[DFT (PBEsol)] orthorhombic CaMg4Ir [Pmma, No. 51]: shear modulus = 25 GPa, Young's modulus = 63 GPa
[r2SCAN meta-GGA] orthorhombic LiMg3Hg [Cmcm, No. 63]: shear modulus = 31 GPa, Young's modulus = 76 GPa
[r²SCAN+U] tetragonal In2MoO6 [P42/mnm, No. 136]: shear modulus = 75 GPa, Young's modulus = 199 GPa
[r2SCAN meta-GGA] G-La2Si2O7: shear modulus = 41 GPa, Young's modulus = 107 GPa
[r2SCAN meta-GGA] trigonal Ti4Al2CO [P-3m1, No. 164]: shear modulus = 111 GPa, Young's modulus = 269 GPa
[r2SCAN meta-GGA] Lu2SiO5 [P21/c]: shear modulus = 57 GPa, Young's modulus = 148 GPa; vs observed: Lu2SiO5 (C2/c): shear modulus = 71 GPa (polycrystal, 295 K, impulse excitation), Young's modulus = 176 GPa (polycrystal, 295 K, impulse excitation)
[r2SCAN meta-GGA] tetragonal BiSc2O2 [I4/mmm, No. 139]: shear modulus = 36 GPa, Young's modulus = 94 GPa
[r²SCAN+rVV10] tetragonal ordered Mg0.4Cd0.6Se [I-4m2, No. 119]: shear modulus = 15 GPa, Young's modulus = 42 GPa